First-principles data

| crystal | symmetry | observed | theory | theoretical band gap [eV] |
|---|---|---|---|---|
| InPS₄ | I-4 | band gap = 3.44 eV | hybrid DFT (HSE06) | 3.58 |
| SbTeBr | Pnma | - | hybrid DFT (HSE06) | 1.45 |
| Ag₂CdGeTe₂Se₂ | C2 | - | r2SCAN+rVV10 | 0.33 |
| CoNi₄Be | P4/mmm | - | DFT (r2SCAN) | 0.00 |
| HfV2H4 | I41/a | - | DFT (PBEsol) | 0.00 |
| Chevrel-phase SnMo₆Se₈ | - | band gap = 0 eV (PbMo6S8 type, a metal, no gap) | DFT (PBEsol) | 0.00 |
| rock salt NaCl | - | band gap = 8.5 eV (NaCl structure, approximate value) | hybrid DFT (HSE06) | 6.65 |
| Cu₂V₆O₁₅ | P-1 | - | DFT (r2SCAN) | 0.00 |